At the SCAN level, Sr2Ta2O7 (Cmc21, No. 36) (uniaxial strain ∥ [010]: -1.5%) shows a calculated minimum direct band gap of 3.500 eV. In the lab, unstrained Sr2Ta2O7 (Cmcm) shows a band gap of 4.5 eV.

According to PET-OMat-S (machine-learned potential), TaIrGe (P-42m, No. 111) has a V/N of 18.7 Å³/atom.

According to PBEsol, Cd4ZnS5 (I-4m2, No. 119) (-2.4% (001) biaxial strain) has a strong-absorption onset (α = 10 μm⁻¹) of 2.758 eV, a R at 589 nm of 21.55 %, an index of refraction at 589 nm of 2.702, an index of refraction at 193 nm of 2.139 and an imaginary refractive index (193 nm) of 1.846.

At the PET-OMat-S (machine-learned potential) level, 4H-Si shows a Hill shear modulus of 64.09 GPa, a VRH Young's modulus of 155.4 GPa, a C11 of 180.3 GPa, a C12 of 53.58 GPa, a C13 of 36.81 GPa and a C33 of 196.4 GPa. As measured, Si (Fd-3m) has a shear modulus of 64.5 GPa and a Young's modulus of 169 GPa (single crystal, bulk crystal).

At the PBEsol level, Pd2Ni (P-3m1) shows a net magnetic moment μ of 0.51 μB per atom.

At the PBEsol level, LaLuO3 (R-3c, No. 167) shows a ΔE_f of -3.53 eV per atom.

At the SevenNet-l3i5 (machine-learned potential) level, Ca2Si3O8 (C2/m, No. 12) shows an incompressibility of 143 GPa.

At the r2SCAN level, Ba2UNiO6 (Fm-3m, No. 225) shows a net magnetic moment μ of 0.20 μB per atom.

At the r2SCAN level, TaAsTe (Immm, No. 71) shows a cell length a of 3.660 Å, a lattice parameter b of 5.389 Å, a c lattice constant of 12.90 Å, a calculated density of 10.01 g/cm3 and an average nearest-neighbor distance ⟨d_NN⟩ of 2.766 Å.

According to MACE-MPA-0 (machine-learned potential), Hg2Mn2STe3 (Pmmm, No. 47) (remark: without LO-TO splitting) has a maximum zone-center phonon frequency (no LO-TO splitting) of 160 cm-1.

According to PBEsol, UAu2 (Cmmm, No. 65) has a V/N of 19.5 Å³/atom. As measured, UAu2 (P-3m1) has a volume of 20.30 Å³/atom (diffraction).

At the LDA level, AsNO (I212121, No. 24) shows a calculated minimum direct band gap of 2.921 eV.